Calculated properties

Ba₂GaTe₅Y (space group #36), gap: G0W0, wavelength: 589, thickness: 500 | G₀W₀@r2SCAN | theoretical band gap by G0W0 to which the spectrum is moved: 1.56 eV; vs lab value: band gap 1.08 eV (powder, diffuse reflectance)
AuCs₂I (space group #225), gap: G0W0, wavelength: 589, thickness: 500 | G₀W₀@r2SCAN | theoretical band gap by G0W0 to which the spectrum is moved: 4.92 eV
Cs₂Mg₃Te₄ (space group #72), gap: G0W0, wavelength: 589, thickness: 500 | G₀W₀@r2SCAN | theoretical band gap by G0W0 to which the spectrum is moved: 4.28 eV
ordered Ga₀.₇₅Al₀.₂₅N (space group #31), gap: G0W0, wavelength: 589, thickness: 500 | G₀W₀@r2SCAN | theoretical band gap by G0W0 to which the spectrum is moved: 4.19 eV; vs lab value: Ga0.75Al0.25N (alloy): optical gap 4.2 eV (film, nanostructure, 10 K, approximate absorption edge, waveguide layer in GaN quantum dot heterostructure, photoluminescence excitation)
GeLiS₄Sc (space group #62), gap: G0W0, wavelength: 589, thickness: 500 | G₀W₀@r2SCAN | theoretical band gap by G0W0 to which the spectrum is moved: 3.29 eV